Computed values

monoclinic VScO4 in #13
functional: r2SCAN+D3(BJ)-ATM
average volume per atom: 10 A^3/atom
lab value: VScO4 (I41/amd): volume 11.72 Å³/atom (diffraction)

monoclinic MoAs2 in #12
functional: PET-OMAD-S (machine-learned potential)
average volume per atom: 17 A^3/atom
lab value: MoAs2 (C2): volume 16.77 Å³/atom (diffraction)

tetragonal SiW in #129
functional: HSE12s
average volume per atom: 14 A^3/atom

Mg3Zn4Se7 in R3
functional: DFT (PBEsol)
average volume per atom: 24 A^3/atom

AuAg2Zn in P4/mmm
functional: HSE06 hybrid DFT
average volume per atom: 17 A^3/atom

rhombohedral LaCsS2 in #160
functional: TM
average volume per atom: 32 A^3/atom

hexagonal BeKAs in #187
functional: r2SCAN meta-GGA
average volume per atom: 23 A^3/atom

monoclinic Zn2Ge2P3Sb in #5, uniaxial [010] strain of -3.6%
functional: r2SCAN meta-GGA
average volume per atom: 22 A^3/atom

hexagonal AuAgCs2Te2 in #187, uniaxial [0001] strain of -1%
functional: DFT-LDA
average volume per atom: 34 A^3/atom

hexagonal CdTe, pressurized to 2 GPa
functional: r2SCAN meta-GGA
average volume per atom: 34 A^3/atom
lab value: CdTe (F-43m) at ambient pressure: volume 34.01 Å³/atom (diffraction)

tetragonal Ag4TeSe in #99
functional: MACE-MPA-0 (machine-learned potential)
average volume per atom: 28 A^3/atom

orthorhombic Pt2PdSrO6 in #65, under biaxial strain of +1.5% in the (100) plane
functional: r2SCAN meta-GGA
average volume per atom: 13 A^3/atom

monoclinic wolframite NbScO4, uniaxial [001] strain of +2%
functional: BLYP
average volume per atom: 12 A^3/atom

CoSi in Pnma
functional: GFN1-xTB (tight binding)
remark: doubtful: it relaxed to a cell whose proportions differ from the given one's by over 8%
average volume per atom: 13 A^3/atom

monoclinic Zn2AgK3Se4 in #8
functional: r2SCAN meta-GGA
average volume per atom: 27 A^3/atom

cubic AlIrHfSr in #216
functional: DFT (PBEsol)
average volume per atom: 19 A^3/atom

CsLaSSe in R3m
functional: r2SCANh
average volume per atom: 35 A^3/atom

trigonal B4N2PAs in #156, pressurized to 3 GPa
functional: PET-OMat-S (machine-learned potential)
average volume per atom: 9 A^3/atom

orthorhombic AlNi5 in #65, uniaxial [001] strain of -1.5%
functional: r2SCAN meta-GGA
average volume per atom: 11 A^3/atom

triclinic Zn2Hg3MgS2Se4 in #1
functional: r2SCAN+D4
average volume per atom: 25 A^3/atom

tetragonal Ga2AgZr in #123, pressurized to 6 GPa
functional: HSE06 hybrid DFT
average volume per atom: 17 A^3/atom

cubic CdTaTi2 in #225
functional: DFT (PBEsol)
average volume per atom: 17 A^3/atom

laitakarite (Bi4Se3) in #166, under biaxial strain of +2% in the (0001) plane
functional: GFN1-xTB (tight binding)
average volume per atom: 28 A^3/atom
lab value: unstrained Bi4Se3 (R-3m): volume 30.08 Å³/atom (diffraction)

Mo3S4SeTe in Cm, at 2 GPa
functional: rVV10
average volume per atom: 20 A^3/atom

PtMn3B2 in Fmm2
functional: r2SCAN meta-GGA
average volume per atom: 11 A^3/atom

PtNiGe2 in Pmc21
functional: vdW-DF-cx
average volume per atom: 15 A^3/atom

monoclinic Al2In3SbSe6 in #12
functional: HSE12s
average volume per atom: 25 A^3/atom

SrH2CaO2BrCl in Cm
functional: r2SCAN meta-GGA
average volume per atom: 18 A^3/atom

YTi2InC in P4/mmm
functional: r2SCAN+SOC
average volume per atom: 18 A^3/atom

triclinic Ag2Ge in #2
functional: DFT (PBEsol)
average volume per atom: 17 A^3/atom

tetragonal TiRb2Br6 in #87
functional: PET-OMat-S (machine-learned potential)
average volume per atom: 35 A^3/atom

orthorhombic Ni2Co2PdPt in #44
functional: AM05
average volume per atom: 12 A^3/atom